{"formula": "NaB3O5", "sg": "P21/c", "xc": "LDA", "length of lattice vector a [Å]": 8.685, "b-axis length [Å]": 11.028, "length of lattice vector c [Å]": 11.964, "angle β between lattice vectors a and c [deg]": 90.12}
{"formula": "antifluorite Rb2S", "sg": "Fm-3m", "xc": "PBEsol", "volume per atom [Å³ per atom]": 38, "observed": "volume = 37.31 Å³/atom (diffraction)"}
{"formula": "dimorphite (As4S3)", "sg": "Pnma", "xc": "MS2", "shear modulus (isotropic average) [GPa]": 2.52, "isotropic Young's modulus [GPa]": 6.38, "orientation-averaged Poisson's ratio": 0.266, "C11 [GPa]": 8.5, "C12 [GPa]": 3.4, "C13 [GPa]": 4.0}
{"formula": "hexagonal phosphorus pentoxide", "sg": "R3c, no. 161", "xc": "optB86b-vdW", "length of lattice vector a [Å]": 10.040, "length of lattice vector c [Å]": 13.551, "observed": "a = 10.29, c = 13.35 Å"}
{"formula": "tantalum tetrachloride (TaCl4)", "sg": "C2/m, no. 12", "xc": "r2SCAN+rVV10", "calculated band gap [eV]": 1.4}
{"formula": "monticellite (calcium magnesium orthosilicate)", "xc": "PBE+D3", "volume per atom [Å³ per atom]": 12, "observed": "volume = 12.24 Å³/atom (diffraction)"}
{"formula": "Heusler Ni2TiGa", "sg": "Fm-3m", "xc": "PBEsol", "length of lattice vector a [Å]": 5.811, "observed": "a = 5.88 Å (diffraction)"}
{"formula": "A15 triniobium aluminide", "xc": "HSEsol", "volume per atom [Å³ per atom]": 17}
{"formula": "Be4Si2O7(OH)2", "sg": "Cmc2_1, no. 36", "xc": "B3LYP", "bulk elastic modulus [GPa]": 86, "observed": "bulk modulus = 70 GPa (bertrandite, single crystal, isothermal, static compression)"}
{"formula": "BaIrO3", "sg": "Pm-3m", "xc": "rVV10", "volume per atom [Å³ per atom]": 14, "observed": "volume = 13.79 Å³/atom (diffraction)"}
{"formula": "bismuth tantalate (BiTaO4)", "sg": "Pnna, no. 52", "case": "single point on the r2SCAN geometry", "xc": "mBJ", "calculated band gap [eV]": 4.3, "observed": "BiTaO4 (P-1): band gap = 2.77 eV (powder, UV-visible diffuse reflectance)"}
{"formula": "YCd4O(BO3)3", "sg": "Cm, no. 8", "xc": "PBEsol", "volume per atom [Å³ per atom]": 12, "observed": "volume = 11.94 Å³/atom (293 K, diffraction)"}
{"formula": "zircon erbium orthovanadate", "xc": "rev-vdW-DF2", "length of lattice vector a [Å]": 7.084, "length of lattice vector c [Å]": 6.250, "observed": "a = 7.096, c = 6.273 Å (powder)"}
{"formula": "chalcopyrite silver indium telluride", "xc": "BLYP", "formation energy per atom [eV per atom]": -0.4, "observed": "formation enthalpy = -115.1 kJ/mol (powder, 298 K, solid-state EMF at 420-489 K)"}
{"formula": "CaSi2B2O8", "sg": "Pnma, no. 62", "xc": "HSE06", "remark": "of the electrons alone, at long wavelengths", "RI": 1.62, "birefringence": 0.00561, "observed": "refractive index = 1.633 (danburite, at 589 nm), size of the birefringence = 0.006 (danburite, single crystal, at 589 nm)"}
{"formula": "B2 YRh", "xc": "revPBE", "length of lattice vector a [Å]": 3.455, "observed": "a = 3.409 Å"}